Computed values

SnSSe (I41md), neutral sulfur vacancy, 24-atom simulation cell
functional: HSE06@PBE
computed maximum gap around the Fermi energy: 0.742 eV
computed energy gap between occupied and unoccupied states: 0.742 eV
measured: SnSSe (alloy, P-3m1): band gap 1.59 eV (nanostructure, diffuse reflectance)